Simulation summary

Within PBEsol, double perovskite CaHe2ZrF6 is found to have a Poisson's ratio (Voigt–Reuss–Hill average) of 0.320, a longitudinal acoustic velocity (polycrystalline average) of 5.808 km/s, a polycrystalline shear wave velocity of 2.988 km/s and a Debye characteristic temperature from elastic data of 399.8 K. FrLiAg2S2 (space group C2/m) was studied in PBEsol, where its Poisson's ratio (Voigt–Reuss–Hill average) equals 0.266, its longitudinal acoustic velocity (polycrystalline average) equals 2.120 km/s, its polycrystalline shear wave velocity equals 1.197 km/s and its Debye characteristic temperature from elastic data equals 126.0 K. CrPdAgAu (space group Pmmm) was studied in HSE06, where its Poisson's ratio (Voigt–Reuss–Hill average) equals 0.340, its longitudinal acoustic velocity (polycrystalline average) equals 3.864 km/s, its polycrystalline shear wave velocity equals 1.904 km/s and its Debye characteristic temperature from elastic data equals 250.2 K. Within PBEsol, In3FeIr4O14 (space group R-3m) is found to have a Poisson's ratio (Voigt–Reuss–Hill average) of 0.290, a longitudinal acoustic velocity (polycrystalline average) of 5.767 km/s, a polycrystalline shear wave velocity of 3.136 km/s and a Debye characteristic temperature from elastic data of 466.6 K. Sc3SiC (space group Pm-3m) was studied in PBEsol, where its Poisson's ratio (Voigt–Reuss–Hill average) equals 0.183. FeMn2Pd2Ni3 (space group P2/m) was studied in PBEsol (remark: not the ground state), where its Poisson's ratio (Voigt–Reuss–Hill average) equals 0.309, its longitudinal acoustic velocity (polycrystalline average) equals 5.548 km/s, its polycrystalline shear wave velocity equals 2.915 km/s and its Debye characteristic temperature from elastic data equals 419.2 K. SnP2 (space group Pa-3) was studied in MACE-MPA-0 (machine-learned potential), where its Poisson's ratio (Voigt–Reuss–Hill average) equals 0.241, its longitudinal acoustic velocity (polycrystalline average) equals 4.745 km/s, its polycrystalline shear wave velocity equals 2.773 km/s and its Debye characteristic temperature from elastic data equals 329.5 K. Within BEEF-vdW, L12 Pt3Pb is found to have a Poisson's ratio (Voigt–Reuss–Hill average) of 0.369, a longitudinal acoustic velocity (polycrystalline average) of 3.366 km/s, a polycrystalline shear wave velocity of 1.531 km/s and a Debye characteristic temperature from elastic data of 195.9 K. Within PBEsol, HfCrRuAl (space group F-43m) is found to have a Poisson's ratio (Voigt–Reuss–Hill average) of 0.263, a longitudinal acoustic velocity (polycrystalline average) of 5.609 km/s, a polycrystalline shear wave velocity of 3.180 km/s and a Debye characteristic temperature from elastic data of 426.1 K. Within PBEsol, Co2MgSi (space group Immm) is found to have a Poisson's ratio (Voigt–Reuss–Hill average) of 0.269, a longitudinal acoustic velocity (polycrystalline average) of 7.081 km/s, a polycrystalline shear wave velocity of 3.979 km/s and a Debye characteristic temperature from elastic data of 589.3 K. Within PBEsol, SrMgRh4 (space group F-43m) is found to have a Poisson's ratio (Voigt–Reuss–Hill average) of 0.376. Within HSE06, BaSr3Pd (space group Pm-3m) is found to have a Poisson's ratio (Voigt–Reuss–Hill average) of 0.258. In experiments on S (amorphous, glassy), the Poisson's ratio is 0.379 (273 K). Within rev-vdW-DF2, S (space group C2/c) (remark: doubtful) is found to have a Poisson's ratio (Voigt–Reuss–Hill average) of 0.229. Experiment gives AlSb (F-43m) a Poisson's ratio of 0.268 (isotropic average of measured elastic constants), a longitudinal speed of sound of 4.91 km/s, a transverse speed of sound of 2.84 km/s and a Debye temperature of 292 K. B3 AlSb was studied in r2SCAN, where its Poisson's ratio (Voigt–Reuss–Hill average) equals 0.256, its longitudinal acoustic velocity (polycrystalline average) equals 4.862 km/s, its polycrystalline shear wave velocity equals 2.784 km/s and its Debye characteristic temperature from elastic data equals 298.2 K. RuCu6Ni2 (space group Immm) was studied in r2SCAN, where its Poisson's ratio (Voigt–Reuss–Hill average) equals 0.349, its longitudinal acoustic velocity (polycrystalline average) equals 5.258 km/s, its polycrystalline shear wave velocity equals 2.529 km/s and its Debye characteristic temperature from elastic data equals 374.1 K. Within HSE12s, Ca3ZnN (space group Pm-3m) is found to have a Poisson's ratio (Voigt–Reuss–Hill average) of 0.213, a longitudinal acoustic velocity (polycrystalline average) of 5.856 km/s, a polycrystalline shear wave velocity of 3.535 km/s and a Debye characteristic temperature from elastic data of 406.4 K. Within r2SCAN, Ti6W3CoNi2 (space group Cmmm) is found to have a Poisson's ratio (Voigt–Reuss–Hill average) of 0.352, a longitudinal acoustic velocity (polycrystalline average) of 5.254 km/s, a polycrystalline shear wave velocity of 2.507 km/s and a Debye characteristic temperature from elastic data of 343.5 K. Within PBEsol, La3CSb (space group Pm-3m) is found to have a Poisson's ratio (Voigt–Reuss–Hill average) of 0.252, a longitudinal acoustic velocity (polycrystalline average) of 4.251 km/s, a polycrystalline shear wave velocity of 2.447 km/s and a Debye characteristic temperature from elastic data of 270.5 K. K2NaIrH6 (space group Fm-3m) was studied in PBEsol, where its Poisson's ratio (Voigt–Reuss–Hill average) equals 0.233, its longitudinal acoustic velocity (polycrystalline average) equals 3.908 km/s, its polycrystalline shear wave velocity equals 2.305 km/s and its Debye characteristic temperature from elastic data equals 325.5 K. Nb2CrCo (space group P4/mmm) was studied in r2SCAN, where its Poisson's ratio (Voigt–Reuss–Hill average) equals 0.373, its longitudinal acoustic velocity (polycrystalline average) equals 5.900 km/s, its polycrystalline shear wave velocity equals 2.651 km/s and its Debye characteristic temperature from elastic data equals 366.3 K. Within r2SCAN, face-centered cubic Ac is found to have a Poisson's ratio (Voigt–Reuss–Hill average) of 0.305, a longitudinal acoustic velocity (polycrystalline average) of 2.092 km/s, a polycrystalline shear wave velocity of 1.107 km/s and a Debye characteristic temperature from elastic data of 102.7 K. ScPt4Au (space group F-43m) was studied in MACE-MPA-0 (machine-learned potential), where its Poisson's ratio (Voigt–Reuss–Hill average) equals 0.351, its longitudinal acoustic velocity (polycrystalline average) equals 3.914 km/s, its polycrystalline shear wave velocity equals 1.874 km/s and its Debye characteristic temperature from elastic data equals 242.2 K. Zr3Sn (space group Pm-3m) was studied in r2SCAN, where its Poisson's ratio (Voigt–Reuss–Hill average) equals 0.324, its longitudinal acoustic velocity (polycrystalline average) equals 4.696 km/s, its polycrystalline shear wave velocity equals 2.398 km/s and its Debye characteristic temperature from elastic data equals 284.2 K. Within PBEsol, Cu3SbS4 (space group P-43m) is found to have a Poisson's ratio (Voigt–Reuss–Hill average) of 0.363. Within PBEsol, Mo3Rh (space group Pm-3n) is found to have a Poisson's ratio (Voigt–Reuss–Hill average) of 0.334, a longitudinal acoustic velocity (polycrystalline average) of 6.296 km/s, a polycrystalline shear wave velocity of 3.146 km/s and a Debye characteristic temperature from elastic data of 426.4 K. Within HSE06, cubic perovskite RbCaH3 is found to have a Poisson's ratio (Voigt–Reuss–Hill average) of 0.185, a longitudinal acoustic velocity (polycrystalline average) of 4.737 km/s, a polycrystalline shear wave velocity of 2.944 km/s and a Debye characteristic temperature from elastic data of 364.8 K. Ba2SnBiO6 (space group Fm-3m) was studied in PBEsol, where its Poisson's ratio (Voigt–Reuss–Hill average) equals 0.257, its longitudinal acoustic velocity (polycrystalline average) equals 5.587 km/s, its polycrystalline shear wave velocity equals 3.195 km/s and its Debye characteristic temperature from elastic data equals 425.6 K. Ca3FeO4 (space group Pm-3m) was studied in PBEsol, where its Poisson's ratio (Voigt–Reuss–Hill average) equals 0.242, its longitudinal acoustic velocity (polycrystalline average) equals 7.708 km/s, its polycrystalline shear wave velocity equals 4.496 km/s and its Debye characteristic temperature from elastic data equals 639.7 K. Within r2SCAN, Y2Ir6B (space group Fm-3m) is found to have a Poisson's ratio (Voigt–Reuss–Hill average) of 0.279, a longitudinal acoustic velocity (polycrystalline average) of 5.003 km/s, a polycrystalline shear wave velocity of 2.771 km/s and a Debye characteristic temperature from elastic data of 369.9 K. YMnAl3 (space group Pm-3m) was studied in PBEsol, where its Poisson's ratio (Voigt–Reuss–Hill average) equals 0.288, its longitudinal acoustic velocity (polycrystalline average) equals 6.177 km/s, its polycrystalline shear wave velocity equals 3.368 km/s and its Debye characteristic temperature from elastic data equals 424.6 K. Sc6Al2O (space group Fm-3m) was studied in r2SCAN, where its Poisson's ratio (Voigt–Reuss–Hill average) equals 0.248, its longitudinal acoustic velocity (polycrystalline average) equals 6.803 km/s, its polycrystalline shear wave velocity equals 3.939 km/s and its Debye characteristic temperature from elastic data equals 486.8 K. Within r2SCAN, RuCu3Ni5 (space group Imm2) is found to have a Poisson's ratio (Voigt–Reuss–Hill average) of 0.327, a longitudinal acoustic velocity (polycrystalline average) of 5.646 km/s, a polycrystalline shear wave velocity of 2.861 km/s and a Debye characteristic temperature from elastic data of 425.8 K.